Computed values

2H-MoSe2, Bi dopant on a Mo site (Bi_Mo), on 1 of 8 sublattice sites; r2SCAN+D3(BJ); energy of substitution: 5.39 eV
skutterudite LaOs4As12, neutral Os monovacancy (V_Os), pure-element reservoirs, 34-atom supercell; r2SCAN meta-GGA; E_f: 2.90 eV
tetragonal Rb2ClI (P4/mmm), Se dopant on a Cl site (Se_Cl), on 1 of 8 sublattice sites; r2SCAN meta-GGA; net magnetic moment of the simulation cell (spin only): 1 μB; highest spin magnetic moment among all atomic sites: 0.472 μB
HfO2 (P42/nmc), neutral O vacancy, 24-atom cell, Hf-rich; LAK (remark: doubtful: it includes the strain energy of another functional's geometry); E_f: 0.84 eV
trigonal HgZnTe2 (P3m1), (11-20) surface, 4.5 Å thick film; DFT (PBE); calculated direct band gap: 1.995 eV
trigonal HfZrSe4 (P-3m1), neutral Se monovacancy (V_Se) (site 1 of 4), supercell of 36 atoms; PBE+D3(BJ); average nearest-neighbor outward relaxation at the defect site: 0.304 Å; largest atomic shift in the host crystal: 0.328 Å
monoclinic HgZnS2 (Cm), neutral S monovacancy (V_S) (next to 3 Hg and 1 Zn), (10-10) biaxial strain ε = +0.5% (indexed on the ordered crystal's axes), 32 atoms per cell; DFT (PBEsol); average nearest-neighbor outward relaxation at the defect site: -0.312 Å; largest atomic shift in the host crystal: 0.633 Å
hexagonal CdTe; HSE06@PBE; calculated energy band gap: 1.50 eV [expt.: CdTe (P63mc): band gap 1.47 eV (film, UV-Vis absorption)]
orthorhombic WMoSi4 (Cmmm), (010) surface, 3.9 Å thick film; DFT (PBEsol); surface energy σ: 2.64 J m-2
rhombohedral CuAl3 (R-3m), (010) surface, 5.6 Å thick film; DFT (PBE) (remark: doubtful); D(E) averaged from about 0.2 eV below to about 0.2 eV above E_F: 0.375 states/eV per atom
Mg4ZnO5 (Immm), N substituting for O (site 1 of 3), 1 in 25; r2SCAN meta-GGA; calculated widest DOS gap near the Fermi level E_F: 3.166 eV; calculated electronic gap between occupied and empty levels: 0.539 eV
monoclinic SnSSe (C2/m); HSE06 hybrid DFT; calculated direct band gap: 1.712 eV